{"formula": "Ca4Ba2Se5S", "sg": "C2, No. 5", "xc": "SOGGA", "V/N [A^3/atom]": 28.0}
{"formula": "Zn3HgS3Te", "sg": "P3m1, No. 156", "xc": "BEEF-vdW", "formation enthalpy [eV/atom]": -0.51}
{"formula": "Zn3Cd2Se4Te", "sg": "Imm2, No. 44", "xc": "vdW-DF-C09", "formation enthalpy [eV/atom]": -0.49}
{"formula": "Al3P2As", "sg": "Imm2", "xc": "LDA", "V/N [A^3/atom]": 20.9}
{"formula": "gallium niobate", "sg": "F-43m, No. 216", "case": "cell parameters taken from AlNbO4", "xc": "r2SCANh", "theoretical band-gap energy [eV]": 6.52}
{"formula": "barium iron tantalate", "sg": "Fm-3m, No. 225", "xc": "PBE0", "remark": "not the ground state", "net magnetization [μ_B/atom]": 0.50}
{"formula": "Cu2HgSnTe3Se", "sg": "Cm", "xc": "PBEsol", "V/N [A^3/atom]": 28.1}
{"formula": "W-Mo compound W5Mo4", "sg": "I4/mmm, No. 139", "case": "P = 10 GPa", "xc": "optPBE-vdW", "theoretical band-gap energy [eV]": 0.00}
{"formula": "V-W-Cu-Pt compound VWCuPt", "sg": "Pmmm, No. 47", "xc": "BEEF-vdW", "formation enthalpy [eV/atom]": -0.02}
{"formula": "Sr-Mn-Bi compound SrMn2Bi2", "sg": "P-3m1, No. 164", "xc": "HISS", "remark": "not the ground state; doubtful", "theoretical band-gap energy [eV]": 0.30}
{"formula": "Sc-Nb compound ScNb5", "sg": "Cmmm, No. 65", "xc": "PBEsol", "V/N [A^3/atom]": 18.1}
{"formula": "Hf-Sc-Ag compound Hf3ScAg4", "sg": "I4mm, No. 107", "xc": "PBEsol", "elastic constant C33 [GPa]": 154.9, "elastic constant C44 [GPa]": 79.76, "Poisson's ratio (Hill)": 0.304, "longitudinal sound speed in the polycrystalline material [km/s]": 4.142, "polycrystalline shear wave velocity [km/s]": 2.198, "ΘD (elastic) [K]": 274.6}
{"formula": "SnGe7Si4", "sg": "P3m1, No. 156", "xc": "GFN1-xTB (tight binding)", "softest optical mode frequency at q = 0 (negative if unstable) [cm^-1]": 26.90}
{"formula": "Al5P3BiSb", "sg": "R3m, No. 160", "xc": "PBEsol", "softest optical mode frequency at q = 0 (negative if unstable) [cm^-1]": 30.58}
{"formula": "europium iron germanide (EuFeGe3)", "sg": "I4mm, No. 107", "xc": "SevenNet-l3i5 (machine-learned potential)", "formation enthalpy [eV/atom]": -0.44}
{"formula": "Ti-Mo-Co compound TiMoCo6", "sg": "P4/mmm, No. 123", "case": "cell parameters taken from TiMoRu6", "xc": "PBEsol", "remark": "doubtful", "net magnetization [μ_B/atom]": 0.46}
{"formula": "Zn2CaSiGe", "sg": "Cmcm, No. 63", "xc": "HSE06", "formation enthalpy [eV/atom]": -0.31}
{"formula": "Bi4As2Se3O", "sg": "Cm", "xc": "PBEsol", "ΘD (elastic) [K]": 162.0}
{"formula": "strontium yttrium niobate", "sg": "C2/m, No. 12", "case": "cell parameters taken from Sr2ScNbO6", "xc": "HSE06", "theoretical lowest direct bandgap [eV]": 5.148, "lab value": "unstrained Sr2YNbO6 (P21/c): band gap 3.9 eV (powder, diffuse reflectance)"}
{"formula": "BaCu2HfS4", "sg": "I222", "case": "+2.4% uniaxial strain along [100], other dimensions held", "xc": "evGW0@r2SCAN", "theoretical lowest direct bandgap [eV]": 2.768}
{"formula": "TaCsOBrCl3", "sg": "P1, No. 1", "xc": "r2SCAN", "softest optical mode frequency at q = 0 (negative if unstable) [cm^-1]": 36.91}
{"formula": "CdHgZn2S4", "sg": "Cm", "xc": "Stillinger-Weber (force field)", "remark": "without LO-TO splitting", "top zone-centre optical mode [cm^-1]": 448}
{"formula": "Be4Cd2S5Se", "sg": "R3m, No. 160", "xc": "r2SCAN", "V/N [A^3/atom]": 18.2}
{"formula": "Y3AuAl3Si2", "sg": "P-62m", "xc": "r2SCAN", "theoretical band-gap energy [eV]": 0.00}